Calculated properties

compound  space group  system  measured  theory  remark  result
ordered Cd$_{0.5}$Zn$_{0.5}$SiO$_3$  R3  -  -  GGA-PBEsol  -  calculated energy band gap 2.96 eV
AlB$_3$N$_3$P  Pmm2  external pressure of 4.5 GPa  -  PBEsol+D3  doubtful  directionally averaged hole effective mass (harmonic mean) 0.919 m_e
BP  P-6m2  -  BP (zinc blende, F-43m): highest zone-centre phonon = 794 cm⁻¹ (300 K, Raman scattering)  rev-vdW-DF2  without LO-TO splitting  top zone-centre optical mode 964 cm-1
InCl (indium chloride)  Cmcm  -  -  GGA-PBEsol  -  polycrystalline shear modulus in the Voigt-Reuss-Hill approximation 8.52 GPa; polycrystalline Young's modulus (Hill) 22.59 GPa
Ag$_2$Nb$_2$O$_3$Se$_3$  R3  -  -  GGA-PBE  -  crystal density 6.234 g/cc; avg. NN distance r$_{NN}$ 2.250 Å; a-axis lattice constant 6.260 Å; c-axis lattice parameter 16.16 Å; d$_{avg}$ (Ag site to first-shell neighbours) 2.858 Å
InGa3PAs3  Pm  -1.5% uniaxial strain along [010]  -  AM05  -  elastic strain energy 1.747 meV per atom; axial stress under uniaxial loading (tensile positive) -1.579 GPa
Ga  I-43d  uniaxial [111] strain of +1.6%  unstrained Ga (Cmcm): volume = 18.63 Å³/atom (220 K, diffraction)  r²SCAN  -  volume 17.9 Å^3/atom
Ge$_3$Hf$_3$N$_8$  R3  -  -  BLYP  doubtful: it includes the strain energy of another functional's geometry  formation energy from the elements -0.74 eV atom⁻¹
Cd3MnTe4  Pmm2  +1.5% biaxial strain in the (001) plane  -  r2SCAN+rVV10  -  electron effective mass 0.14 m_e
WReS$_4$ (tungsten rhenium sulfide)  -  2D form, uniaxial strain ε$_{yy}$ = -2%, y in-plane and ⊥ shortest lattice vector  -  LDA  -  calculated energy band gap 0.00 eV
HfPTe$_2$V  -  2D form  -  GGA-PBE  -  work function 4.81 eV
Pd5SiSn  R3m  at 4 GPa  -  GGA-PBE  -  near-Fermi-level density of states (DOS, window half-width ≈ 0.2 eV) 0.343 states/eV per atom
Mg$_2$CoNb$_2$O$_8$ (magnesium cobalt niobium oxide)  C2/c  -  -  PBE+U  -  a-axis lattice constant 19.15 Å; lattice parameter b 6.010 Å; c-axis lattice parameter 5.183 Å; conventional unit cell angle β 90.40 °
ordered In$_{0.25}$Ga$_{0.75}$Se  Cm  uniaxial [100] strain of +2.25%  -  PET-OMAD-S+D3(BJ) (machine-learned potential)  -  elastic strain energy 1.623 meV per atom; axial stress under uniaxial loading (tensile positive) 0.904 GPa
monoclinic CoSb$_2$  P2$_1$/c  uniaxial [100] strain of +1.2%  -  SevenNet-0 (machine-learned potential)  -  volume 20.5 Å^3/atom
NiCuAl2  P4/mmm  on the lattice of RuCuAl2  -  GGA-PBEsol  -  total magnetic moment per atom 0.00 μB/atom
α-Ga4GeO8  C2/m  +2.25% shear strain between [010] and [001]  -  r²SCAN  -  electron effective mass 0.28 m_e
GeNb$_3$OS$_4$  P-6m2  -  -  LAK  -  calculated energy band gap 0.00 eV
Ga6Al2TeSe7  P3m1  -1% biaxial strain in the (10-10) plane  -  LDA  -  calculated E$_g$ (direct) 0.415 eV
Cd2SnGeO6  R3  on the lattice of Cu2SnGeO6  -  r2SCAN0  -  calculated E$_g$ (direct) 4.710 eV
LaFeSi  P4/nmm  at 15 GPa  -  GGA-PBE  -  near-Fermi-level density of states (DOS, window half-width ≈ 0.2 eV) 0.823 states/eV per atom
C$_4$Si$_3$Ti  P-4m2  uniaxial [001] strain of +1.2%  -  GGA-PBEsol  -  volume 11.0 Å^3/atom
smithsonite (ZnCO3)  R-3c  -  -  GGA-PBEsol  -  electron effective mass 0.67 m_e
Sn$_2$BiTaO$_6$ (tin bismuth tantalum oxide)  Amm2  -  -  GGA-PBEsol  -  electron effective mass 0.72 m_e